Simulation summary

| Compound | Space group | System | lab value | Functional | Remark | Result |
|---|---|---|---|---|---|---|
| KNb3O8 | Cmcm | - | a = 3.799, b = 21.16, c = 8.903 Å (diffraction, on the paper's own axes) | DFT (PBEsol) | - | lattice constant a 3.794 Å; lattice constant b 21.277 Å; lattice constant c 8.930 Å |
| Ca3Cr2Si3O12 | Ia-3d | - | - | optB88-vdW | in its own antiferromagnetic order | net magnetic moment 0.0 μB per atom |
| Au | Fm-3m | - | longitudinal speed of sound 3240 m/s (293 K, hard-drawn), transverse speed of sound 1.2 km/s (polycrystal, 295 K), Debye temperature 165 K (fcc, 0 K, calorimetric) | optB88-vdW | - | longitudinal speed of sound 3.00 km/s; transverse speed of sound 0.955 km/s; Debye temperature 123 K |
| celestite (SrSO4) | - | - | a = 8.354, b = 5.346, c = 6.867 Å (single crystal, single-crystal X-ray diffraction, on the paper's own axes) | rVV10 | - | lattice constant a 8.394 Å; lattice constant b 5.388 Å; lattice constant c 6.907 Å |
| Sr3Cu2Sc2O5S2 | I4/mmm | - | - | DFT (r2SCAN) | - | formation energy -2.7 eV per atom |
| L21 Ru2TiGe | - | - | - | DFT (PBEsol) | - | volume 14 Å³ per atom |
| ZrSiS | P4/nmm | - | - | rev-vdW-DF2 | - | elastic constant C33 223 GPa; elastic constant C44 87.9 GPa; elastic constant C66 130 GPa |
| Sr3Cr2O8 | R-3m | on the r2SCAN+U structure | - | r2SCAN+U with independent particles and HSE06's gap, at long wavelengths | - | refractive index 2.03; birefringence 0.0678 |
| corundum-type Mg4Ta2O9 | - | - | static permittivity 10 (ceramic, microwave frequency) | HSE06+D3 | - | static dielectric constant 11 |
| α-BiTaO4 | - | - | BiTaO4 (P-1): band gap 3.06 eV (powder, UV-vis diffuse reflectance) | hybrid DFT (HSE06) | - | calculated least direct gap 4.56 eV |
| Pb2O3 | P21/c | - | volume 15.28 Å³/atom (diffraction) | DFT (LDA) | - | volume 15 Å³ per atom |
| B2 TiCo | - | - | shear modulus 54 GPa, Young's modulus 143 GPa, C11 203 GPa (rectangular parallelepiped resonance), C12 129 GPa (rectangular parallelepiped resonance) | r2SCAN+rVV10 | - | isotropic shear modulus 91.4 GPa; isotropic Young's modulus 232 GPa; isotropic Poisson's ratio 0.267; elastic constant C11 284 GPa; elastic constant C12 106 GPa; elastic constant C13 106 GPa |
| rhombohedral B4C | - | - | - | AM05 | - | volume 7 Å³ per atom |
| UAs2 | P4/nmm | - | formation enthalpy -251 kJ/mol (298 K) | DFT (LDA) | - | formation energy -0.6 eV per atom |
| CaTiSiO5 | C2/c | - | bulk modulus 131.4 GPa (titanite structure, A2/a, isothermal, high-pressure phase, fit to data above 3.6 GPa, K' fixed at 4, high-pressure X-ray diffraction) | HSE06+D3, Reuss's bound, as under hydrostatic pressure | - | bulk modulus 138 GPa |
| pyrite-type RuO2 | - | - | C44 144 GPa (cubic Pa-3, Brillouin scattering) | vdW-DF-cx | - | elastic constant C33 493 GPa; elastic constant C44 170 GPa; elastic constant C66 170 GPa |